- monoclinic Ag2B2Te3Se (space group C2, no. 5): r²SCAN net magnetic moment 0.0 μB per atom
- monoclinic AlZn5Ni6 (space group P2/m, no. 10): r²SCAN phonon-limited resistivity at 300 K along the best direction in r2SCAN, with any correction for spin-orbit coupling 3.00 μΩ cm
- monoclinic Hf5N2(112) (space group C2/c, no. 15): r²SCAN surface energy 2.1 J/m²
- orthorhombic Ga4NiCa (space group Cmcm, no. 63): G₀W₀@r²SCAN lifetime of electrons at 2 eV by G0W0 12.8 fs, inelastic mean free path of electrons at 2 eV by G0W0 8.7 nm, inelastic mean free path of electrons at 5 eV by G0W0 1.22 nm, lifetime of holes at 2 eV by G0W0 7.2 fs, inelastic mean free path of holes at 2 eV by G0W0 1.2 nm
- Ho3Ni6Al2 (space group Im-3m): r²SCAN density 8.71 g/cm³, energy above competing phases -24 meV/atom, states at Fermi level 0.53 per eV per atom
- tetragonal U2BiON (space group I-4m2, no. 119): r²SCAN density 11.99 g/cm³, energy above competing phases -7 meV/atom, cohesive energy 6.09 eV/atom, states at Fermi level 0.51 per eV per atom
- Ba3SeO6 (space group R-3): r²SCANh formation energy -2.2 eV per atom
- TiAl3-type Ga3Nb: vdW-DF-cx volume 16 Å³ per atom [experiment: volume 15.69 Å³/atom (diffraction)]
- hexagonal Hg2La (space group P6/mmm, no. 191): r²SCAN density 11.28 g/cm³, energy above competing phases -20 meV/atom, states at Fermi level 0.69 per eV per atom
- rhombohedral Co8MnHf3 (space group R3m, no. 160): r²SCAN volume 13 Å³ per atom
- rhombohedral ZnCrTiP3O12 (space group R3c, no. 161): r²SCAN+U formation energy -2.6 eV per atom
- orthorhombic Ga2Sr3N4 (space group Pnna, no. 52): HSE theoretical least direct gap 2.78 eV, theoretical band gap with spin-orbit coupling 2.78 eV, density 5.25 g/cm³, energy above competing phases -11 meV/atom [experiment: density 5.204 g/cm³ (orthorhombic, X-ray density)]
- Gd3BiO3 (space group C2/m), gap: HSE06: r²SCAN with the gap of HSE06, with independent particles thickness for an optical density of 3 at 193 nm 77 nm, film's refractive index n at 193 nm 1.83, film's extinction coefficient k at 193 nm 1.38
- monoclinic Cd3Au2Ba(20-1) (space group C2/m, no. 12): r²SCAN work function 3.5 eV
- cubic ZnLa4Te3 (space group Pm-3m, no. 221): r²SCAN+rVV10 bulk modulus 57 GPa
- tetragonal Al2FeMn (space group P4/mmm, no. 123): r²SCAN formation energy -0.3 eV per atom